MoS4Sn (P2/m, #10) | rev-vdW-DF2 | formation energy -0.55 eV/atom
Al4As4GaP (R3m, #160) | PET-OMat-S+D3(BJ) (machine-learned potential) | formation energy -0.41 eV/atom
HfO6RuSr2 (P4/mmm, #123), at a pressure of 10 GPa | MACE-MPA-0 (machine-learned potential) | volume 12.8 Å³/atom
ordered W0.5Mo0.5O3, sheet, +0.75% equibiaxial in-plane strain | PBEsol (remark: doubtful) | electron affinity 6.95 eV
HfO9Pb3TiZr (P3m1, #156), under biaxial strain of +1% in the (0001) plane | GLLB-SC | mean electron effective mass 0.57 m_e
hcp elemental ruthenium, under biaxial strain of -0.75% in the (10-10) plane | EAM (force field) | energy relative to the unstrained cell 3.522 meV/atom | mean in-plane stress, positive in tension -5.831 GPa
GeMoSi3Ta (Amm2, #38), ε_biax = +1.5% in the (001) plane, all other strains zero | PET-OMAD-S (machine-learned potential) | energy relative to the unstrained cell 8.090 meV/atom | mean in-plane stress, positive in tension 5.878 GPa
CoPtSi2 (P4/mmm, #123) | PBEsol | lattice constant a 2.865 Å | lattice constant c 5.976 Å | density 10.50 g/cm³ | mean distance to the nearest neighbour 2.466 Å
vacancy-ordered double perovskite cesium hexaiodotellurate(IV), -1% [111] uniaxial strain | PBE0@PBE | calculated smallest direct gap 2.760 eV
S4Se2V3 (P-3m1, #164), +1.5% [11-20] uniaxial strain | PBE+D3(BJ) | mean transverse strain -0.304 %
GeHfO8Sn2 (Pm, #6) | PBEsol | bulk modulus 168 GPa
AlCu2Ni (F-43m, #216) | r2SCAN | volume 11.7 Å³/atom
Co5NbTa2Ti2 (P4/mmm, #123), under biaxial strain of +1.5% in the (110) plane | vdW-DF | volume 14.3 Å³/atom
AlCdInO4 (R3m, #160) | PBEsol+D3 | calculated smallest direct gap 1.054 eV
monoclinic Li2MnO3, +1.6% [010] uniaxial strain | LDA (remark: doubtful) | mean electron effective mass 3.65 m_e
GeMg2O6Zr (Pmm2, #25) | MACE-MPA-0+D3(BJ) (machine-learned potential) | lowest optical phonon at the zone centre (negative if imaginary) -89.87 cm⁻¹
FMg2ScSe3 (P-6m2, #187) | PET-OMat-S (machine-learned potential) (remark: without LO-TO splitting) | highest zone-center phonon frequency 337 cm-1
InS (indium(II) sulfide), sheet, uniaxially strained in-plane by +3.2%, normal to a shortest lattice vector | PBEsol | mean electron effective mass 0.23 m_e
tetragonal hafnium(IV) oxide, at a pressure of 12 GPa | PBEsol | volume 10.2 Å³/atom; vs measured: HfO2 (P21/c) at ambient pressure: volume 11.53 Å³/atom (diffraction)
Al2C4Nb3Ti3 (P-3m1, #164), under biaxial strain of +3% in the (10-10) plane | PBE | lattice constant c 19.49 Å | density 5.271 g/cm³ | mean distance to the nearest neighbour 2.278 Å | shortest distance from Nb to its first shell of neighbours 2.164 Å | longest distance from Nb to its first shell of neighbours 2.267 Å | strain normal to the (10-10) plane -1.360 %
Cs3KRb2Cl3Br3 (Cmm2) | PBE | mean electron effective mass 0.35 m_e
CCr2NNb2 (P4mm, #99) | PBEsol | density of states within about 0.2 eV of the Fermi level 0.430 states/eV per atom | Drude plasma energy (mean over directions) 5.334 eV | Drude plasma energy (in the basal plane) 6.085 eV | Drude plasma energy (along c) 3.360 eV | resistivity times mean free path, ρλ (mean over directions) 10.03 10⁻¹⁶ Ω m² | resistivity times mean free path, ρλ (in the basal plane) 7.888 10⁻¹⁶ Ω m²
CdMg2O3 (C2/m, #12), under biaxial strain of -0.75% in the (100) plane | LDA | mean electron effective mass 0.27 m_e
InGaAl2O6 (R3) | HSE06@PBE | calculated band gap 4.61 eV